First-principles data

Q: What does harmonic phonons (r2SCAN, with PBEsol+U's Born charges) give for silver fluoride (Ag2F5) [P-1, No. 2]?
A: The lowest optical phonon at Γ (negative if imaginary) by r2SCAN is 30 cm⁻¹, the highest phonon at Γ without the LO shift by r2SCAN is 578 cm⁻¹, the lowest phonon among the waves that double the cell (negative if imaginary) by r2SCAN is 14 cm⁻¹, the most imaginary phonon (negative, or 0 if there is none) by r2SCAN is 0 cm⁻¹, the top of the phonon spectrum by r2SCAN is 601 cm⁻¹ and the mean phonon frequency by r2SCAN is 244 cm⁻¹.

Task: estimate the r2SCAN, harmonic result for PbLu2S4 [Pnma] (element: Pb).
Answer: lowest optical phonon at Γ (negative if imaginary) by r2SCAN 17 cm⁻¹, highest phonon at Γ without the LO shift by r2SCAN 342 cm⁻¹, lowest phonon among the waves that double the cell (negative if imaginary) by r2SCAN 15 cm⁻¹, most imaginary phonon (negative, or 0 if there is none) by r2SCAN 0 cm⁻¹, top of the phonon spectrum by r2SCAN 345 cm⁻¹ and mean phonon frequency by r2SCAN 165 cm⁻¹

Task: estimate the r2SCAN+rVV10, harmonic result for La3PI3 [I4132, No. 214].
Answer: lowest optical phonon at Γ (negative if imaginary) by r2SCAN 40 cm⁻¹, highest phonon at Γ without the LO shift by r2SCAN 286 cm⁻¹, lowest phonon among the waves that double the cell (negative if imaginary) by r2SCAN 34 cm⁻¹, most imaginary phonon (negative, or 0 if there is none) by r2SCAN 0 cm⁻¹, top of the phonon spectrum by r2SCAN 287 cm⁻¹ and mean phonon frequency by r2SCAN 117 cm⁻¹

Task: estimate the r2SCAN, harmonic result for scandium cobalt germanide (ScCo4Ge6) [I-42m, No. 121].
Answer: lowest optical phonon at Γ (negative if imaginary) by r2SCAN 90 cm⁻¹, highest phonon at Γ without the LO shift by r2SCAN 340 cm⁻¹, lowest phonon among the waves that double the cell (negative if imaginary) by r2SCAN -43 cm⁻¹, most imaginary phonon (negative, or 0 if there is none) by r2SCAN -43 cm⁻¹ and top of the phonon spectrum by r2SCAN 342 cm⁻¹

Q: What does r2SCAN, harmonic give for Mg2NCl (magnesium nitride chloride) [R-3m, No. 166]?
A: The lowest optical phonon at Γ (negative if imaginary) by r2SCAN is 90 cm⁻¹, the highest phonon at Γ without the LO shift by r2SCAN is 485 cm⁻¹, the lowest phonon among the waves that double the cell (negative if imaginary) by r2SCAN is 68 cm⁻¹, the most imaginary phonon (negative, or 0 if there is none) by r2SCAN is 0 cm⁻¹, the top of the phonon spectrum by r2SCAN is 639 cm⁻¹ and the mean phonon frequency by r2SCAN is 308 cm⁻¹.

Q: What does r2SCAN, harmonic give for potassium sodium zinc phosphide (K2Na2ZnP2) [R-3m, No. 166]?
A: The lowest optical phonon at Γ (negative if imaginary) by r2SCAN is 57 cm⁻¹, the highest phonon at Γ without the LO shift by r2SCAN is 420 cm⁻¹, the lowest phonon among the waves that double the cell (negative if imaginary) by r2SCAN is 22 cm⁻¹, the most imaginary phonon (negative, or 0 if there is none) by r2SCAN is 0 cm⁻¹, the top of the phonon spectrum by r2SCAN is 453 cm⁻¹ and the mean phonon frequency by r2SCAN is 143 cm⁻¹.

Q: What does r2SCAN, harmonic give for Ba2MgMoO6 [Fm-3m]?
A: The lowest optical phonon at Γ (negative if imaginary) by r2SCAN is 122 cm⁻¹, the highest phonon at Γ without the LO shift by r2SCAN is 779 cm⁻¹, the lowest phonon among the waves that double the cell (negative if imaginary) by r2SCAN is 85 cm⁻¹, the most imaginary phonon (negative, or 0 if there is none) by r2SCAN is 0 cm⁻¹, the top of the phonon spectrum by r2SCAN is 779 cm⁻¹ and the mean phonon frequency by r2SCAN is 322 cm⁻¹.
When it is measured, the highest zone-centre phonon is 779 cm⁻¹ (powder, Raman).

Task: estimate the r2SCAN, harmonic result for Fe3B2 [P4/mbm].
Answer: lowest optical phonon at Γ (negative if imaginary) by r2SCAN 171 cm⁻¹, highest phonon at Γ without the LO shift by r2SCAN 739 cm⁻¹, lowest phonon among the waves that double the cell (negative if imaginary) by r2SCAN 131 cm⁻¹, most imaginary phonon (negative, or 0 if there is none) by r2SCAN 0 cm⁻¹, top of the phonon spectrum by r2SCAN 739 cm⁻¹ and mean phonon frequency by r2SCAN 364 cm⁻¹

Q: What does r2SCAN, harmonic give for Cs2KAsF6 [Fm-3m, No. 225]?
A: The lowest optical phonon at Γ (negative if imaginary) by r2SCAN is -32 cm⁻¹, the highest phonon at Γ without the LO shift by r2SCAN is 475 cm⁻¹, the lowest phonon among the waves that double the cell (negative if imaginary) by r2SCAN is -97 cm⁻¹, the most imaginary phonon (negative, or 0 if there is none) by r2SCAN is -97 cm⁻¹ and the top of the phonon spectrum by r2SCAN is 475 cm⁻¹.

Task: estimate the r2SCAN, harmonic result for Sr2Ga3 [Cmcm].
Answer: lowest optical phonon at Γ (negative if imaginary) by r2SCAN 50 cm⁻¹, highest phonon at Γ without the LO shift by r2SCAN 221 cm⁻¹, lowest phonon among the waves that double the cell (negative if imaginary) by r2SCAN 26 cm⁻¹, most imaginary phonon (negative, or 0 if there is none) by r2SCAN 0 cm⁻¹, top of the phonon spectrum by r2SCAN 222 cm⁻¹ and mean phonon frequency by r2SCAN 115 cm⁻¹

Q: What does r2SCAN+rVV10, harmonic give for PbTi(BO3)2 [R-3, No. 148]?
A: The lowest optical phonon at Γ (negative if imaginary) by r2SCAN is 82 cm⁻¹, the highest phonon at Γ without the LO shift by r2SCAN is 1230 cm⁻¹, the lowest phonon among the waves that double the cell (negative if imaginary) by r2SCAN is 46 cm⁻¹, the most imaginary phonon (negative, or 0 if there is none) by r2SCAN is 0 cm⁻¹, the top of the phonon spectrum by r2SCAN is 1374 cm⁻¹ and the mean phonon frequency by r2SCAN is 503 cm⁻¹.

Q: What does r2SCAN, harmonic give for magnesium platinum oxide (Mg2Pt3O8) [P63mc, No. 186]?
A: The lowest optical phonon at Γ (negative if imaginary) by r2SCAN is 65 cm⁻¹, the highest phonon at Γ without the LO shift by r2SCAN is 674 cm⁻¹, the lowest phonon among the waves that double the cell (negative if imaginary) by r2SCAN is 42 cm⁻¹, the most imaginary phonon (negative, or 0 if there is none) by r2SCAN is 0 cm⁻¹, the top of the phonon spectrum by r2SCAN is 685 cm⁻¹ and the mean phonon frequency by r2SCAN is 405 cm⁻¹.

Q: What does r2SCAN, harmonic give for barium strontium oxide (BaSrO2) [R-3m, No. 166]?
A: The lowest optical phonon at Γ (negative if imaginary) by r2SCAN is 77 cm⁻¹, the highest phonon at Γ without the LO shift by r2SCAN is 411 cm⁻¹, the lowest phonon among the waves that double the cell (negative if imaginary) by r2SCAN is 52 cm⁻¹, the most imaginary phonon (negative, or 0 if there is none) by r2SCAN is 0 cm⁻¹, the top of the phonon spectrum by r2SCAN is 439 cm⁻¹ and the mean phonon frequency by r2SCAN is 189 cm⁻¹.

Task: estimate the r2SCAN+rVV10, harmonic result for β-tellurium trioxide.
Answer: lowest optical phonon at Γ (negative if imaginary) by r2SCAN 227 cm⁻¹, highest phonon at Γ without the LO shift by r2SCAN 849 cm⁻¹, lowest phonon among the waves that double the cell (negative if imaginary) by r2SCAN 95 cm⁻¹, most imaginary phonon (negative, or 0 if there is none) by r2SCAN 0 cm⁻¹, top of the phonon spectrum by r2SCAN 878 cm⁻¹ and mean phonon frequency by r2SCAN 424 cm⁻¹

Task: estimate the r2SCAN, harmonic result for rock-salt thorium mononitride [Fm-3m, No. 225].
Answer: lowest optical phonon at Γ (negative if imaginary) by r2SCAN 357 cm⁻¹, highest phonon at Γ without the LO shift by r2SCAN 357 cm⁻¹, lowest phonon among the waves that double the cell (negative if imaginary) by r2SCAN 93 cm⁻¹, most imaginary phonon (negative, or 0 if there is none) by r2SCAN 0 cm⁻¹, top of the phonon spectrum by r2SCAN 383 cm⁻¹ and mean phonon frequency by r2SCAN 216 cm⁻¹

Q: What does r2SCAN, harmonic give for Si3P4 [I-42m, No. 121]?
A: The lowest optical phonon at Γ (negative if imaginary) by r2SCAN is 161 cm⁻¹, the highest phonon at Γ without the LO shift by r2SCAN is 518 cm⁻¹, the lowest phonon among the waves that double the cell (negative if imaginary) by r2SCAN is 89 cm⁻¹, the most imaginary phonon (negative, or 0 if there is none) by r2SCAN is 0 cm⁻¹, the top of the phonon spectrum by r2SCAN is 537 cm⁻¹ and the mean phonon frequency by r2SCAN is 317 cm⁻¹.
As measured, Si3P4 (P-43m) has a highest zone-centre phonon of 494 cm⁻¹ (nanostructure, infrared absorption).

Task: estimate the r2SCAN, harmonic result for beta1-NiZn [P4/mmm, No. 123].
Answer: lowest optical phonon at Γ (negative if imaginary) by r2SCAN 226 cm⁻¹, highest phonon at Γ without the LO shift by r2SCAN 264 cm⁻¹, lowest phonon among the waves that double the cell (negative if imaginary) by r2SCAN 63 cm⁻¹, most imaginary phonon (negative, or 0 if there is none) by r2SCAN 0 cm⁻¹, top of the phonon spectrum by r2SCAN 278 cm⁻¹ and mean phonon frequency by r2SCAN 183 cm⁻¹

Q: What does r2SCAN, harmonic give for intermetallic CaPd5 [P6/mmm, No. 191]?
A: The lowest optical phonon at Γ (negative if imaginary) by r2SCAN is 52 cm⁻¹, the highest phonon at Γ without the LO shift by r2SCAN is 273 cm⁻¹, the lowest phonon among the waves that double the cell (negative if imaginary) by r2SCAN is 31 cm⁻¹, the most imaginary phonon (negative, or 0 if there is none) by r2SCAN is 0 cm⁻¹, the top of the phonon spectrum by r2SCAN is 290 cm⁻¹ and the mean phonon frequency by r2SCAN is 137 cm⁻¹.

Q: What does r2SCAN, harmonic give for calcium scandium hydride (CaSc2H7) [I4/mmm, No. 139]?
A: The lowest optical phonon at Γ (negative if imaginary) by r2SCAN is 111 cm⁻¹, the highest phonon at Γ without the LO shift by r2SCAN is 1383 cm⁻¹, the lowest phonon among the waves that double the cell (negative if imaginary) by r2SCAN is -165 cm⁻¹, the most imaginary phonon (negative, or 0 if there is none) by r2SCAN is -165 cm⁻¹ and the top of the phonon spectrum by r2SCAN is 1476 cm⁻¹.

Q: What does r2SCAN, harmonic give for niobium iron boride (NbFeB3) [Cmcm, No. 63]?
A: The lowest optical phonon at Γ (negative if imaginary) by r2SCAN is 167 cm⁻¹, the highest phonon at Γ without the LO shift by r2SCAN is 842 cm⁻¹, the lowest phonon among the waves that double the cell (negative if imaginary) by r2SCAN is 85 cm⁻¹, the most imaginary phonon (negative, or 0 if there is none) by r2SCAN is 0 cm⁻¹, the top of the phonon spectrum by r2SCAN is 846 cm⁻¹ and the mean phonon frequency by r2SCAN is 455 cm⁻¹.

Task: estimate the r2SCAN+rVV10, harmonic result for Ag2TiO3 [C2/c].
Answer: lowest optical phonon at Γ (negative if imaginary) by r2SCAN 5 cm⁻¹, highest phonon at Γ without the LO shift by r2SCAN 723 cm⁻¹, lowest phonon among the waves that double the cell (negative if imaginary) by r2SCAN 4 cm⁻¹, most imaginary phonon (negative, or 0 if there is none) by r2SCAN -10 cm⁻¹ and top of the phonon spectrum by r2SCAN 737 cm⁻¹

Task: estimate the r2SCAN+rVV10, harmonic result for Cs3(CO3)F [R-3c, No. 167].
Answer: lowest optical phonon at Γ (negative if imaginary) by r2SCAN 26 cm⁻¹, highest phonon at Γ without the LO shift by r2SCAN 1379 cm⁻¹, lowest phonon among the waves that double the cell (negative if imaginary) by r2SCAN -8 cm⁻¹ and top of the phonon spectrum by r2SCAN 1420 cm⁻¹

Task: estimate the r2SCAN, harmonic result for magnesite (MgCO3) [R-3c].
Answer: lowest optical phonon at Γ (negative if imaginary) by r2SCAN 218 cm⁻¹, highest phonon at Γ without the LO shift by r2SCAN 1459 cm⁻¹, lowest phonon among the waves that double the cell (negative if imaginary) by r2SCAN 141 cm⁻¹, most imaginary phonon (negative, or 0 if there is none) by r2SCAN 0 cm⁻¹, top of the phonon spectrum by r2SCAN 1606 cm⁻¹ and mean phonon frequency by r2SCAN 600 cm⁻¹
When it is measured, the highest zone-centre phonon is 1446 cm⁻¹ (single crystal, Raman).

Task: estimate the r2SCAN, harmonic result for ScCo3SiC [P6/mmm, No. 191].
Answer: lowest optical phonon at Γ (negative if imaginary) by r2SCAN 127 cm⁻¹, highest phonon at Γ without the LO shift by r2SCAN 709 cm⁻¹, lowest phonon among the waves that double the cell (negative if imaginary) by r2SCAN 75 cm⁻¹, most imaginary phonon (negative, or 0 if there is none) by r2SCAN 0 cm⁻¹, top of the phonon spectrum by r2SCAN 709 cm⁻¹ and mean phonon frequency by r2SCAN 303 cm⁻¹

Task: estimate the r2SCAN, harmonic result for GaSiO3 [P-31m, No. 162].
Answer: lowest optical phonon at Γ (negative if imaginary) by r2SCAN 190 cm⁻¹, highest phonon at Γ without the LO shift by r2SCAN 828 cm⁻¹, lowest phonon among the waves that double the cell (negative if imaginary) by r2SCAN 56 cm⁻¹, most imaginary phonon (negative, or 0 if there is none) by r2SCAN 0 cm⁻¹, top of the phonon spectrum by r2SCAN 943 cm⁻¹ and mean phonon frequency by r2SCAN 489 cm⁻¹

Q: What does r2SCAN, harmonic give for LaGaO3 (lanthanum gallate) [Pm-3m, No. 221]?
A: The lowest optical phonon at Γ (negative if imaginary) by r2SCAN is 83 cm⁻¹, the highest phonon at Γ without the LO shift by r2SCAN is 655 cm⁻¹, the lowest phonon among the waves that double the cell (negative if imaginary) by r2SCAN is -202 cm⁻¹, the most imaginary phonon (negative, or 0 if there is none) by r2SCAN is -202 cm⁻¹ and the top of the phonon spectrum by r2SCAN is 799 cm⁻¹.

Task: estimate the r2SCAN, harmonic result for intermetallic LaHg3 [P63/mmc, No. 194].
Answer: lowest optical phonon at Γ (negative if imaginary) by r2SCAN -6 cm⁻¹, highest phonon at Γ without the LO shift by r2SCAN 120 cm⁻¹, lowest phonon among the waves that double the cell (negative if imaginary) by r2SCAN 20 cm⁻¹, most imaginary phonon (negative, or 0 if there is none) by r2SCAN -6 cm⁻¹ and top of the phonon spectrum by r2SCAN 120 cm⁻¹

Task: estimate the r2SCAN, harmonic result for full-Heusler Co2FeGa.
Answer: lowest optical phonon at Γ (negative if imaginary) by r2SCAN 224 cm⁻¹, highest phonon at Γ without the LO shift by r2SCAN 267 cm⁻¹, lowest phonon among the waves that double the cell (negative if imaginary) by r2SCAN 132 cm⁻¹, most imaginary phonon (negative, or 0 if there is none) by r2SCAN 0 cm⁻¹, top of the phonon spectrum by r2SCAN 301 cm⁻¹ and mean phonon frequency by r2SCAN 218 cm⁻¹

Task: estimate the r2SCAN, harmonic result for LiNbO3-type magnesium metastannate.
Answer: lowest optical phonon at Γ (negative if imaginary) by r2SCAN 195 cm⁻¹, highest phonon at Γ without the LO shift by r2SCAN 699 cm⁻¹, lowest phonon among the waves that double the cell (negative if imaginary) by r2SCAN 119 cm⁻¹, most imaginary phonon (negative, or 0 if there is none) by r2SCAN 0 cm⁻¹, top of the phonon spectrum by r2SCAN 728 cm⁻¹ and mean phonon frequency by r2SCAN 386 cm⁻¹

Q: What does r2SCAN+rVV10, harmonic give for rubidium scandium fluoride (RbSc2F7) [Cmmm, No. 65]?
A: The lowest optical phonon at Γ (negative if imaginary) by r2SCAN is 71 cm⁻¹, the highest phonon at Γ without the LO shift by r2SCAN is 541 cm⁻¹, the lowest phonon among the waves that double the cell (negative if imaginary) by r2SCAN is -21 cm⁻¹, the most imaginary phonon (negative, or 0 if there is none) by r2SCAN is -21 cm⁻¹ and the top of the phonon spectrum by r2SCAN is 634 cm⁻¹.

Task: estimate the r2SCAN, harmonic result for ZnBeSi2N4 [Pc, No. 7].
Answer: lowest optical phonon at Γ (negative if imaginary) by r2SCAN 166 cm⁻¹, highest phonon at Γ without the LO shift by r2SCAN 953 cm⁻¹, lowest phonon among the waves that double the cell (negative if imaginary) by r2SCAN 137 cm⁻¹, most imaginary phonon (negative, or 0 if there is none) by r2SCAN 0 cm⁻¹, top of the phonon spectrum by r2SCAN 1057 cm⁻¹ and mean phonon frequency by r2SCAN 559 cm⁻¹

Q: What does r2SCAN, harmonic give for manganese cobalt germanide (MnCo3Ge2) [P-3m1, No. 164]?
A: The lowest optical phonon at Γ (negative if imaginary) by r2SCAN is 154 cm⁻¹, the highest phonon at Γ without the LO shift by r2SCAN is 286 cm⁻¹, the lowest phonon among the waves that double the cell (negative if imaginary) by r2SCAN is 87 cm⁻¹, the most imaginary phonon (negative, or 0 if there is none) by r2SCAN is 0 cm⁻¹, the top of the phonon spectrum by r2SCAN is 309 cm⁻¹ and the mean phonon frequency by r2SCAN is 202 cm⁻¹.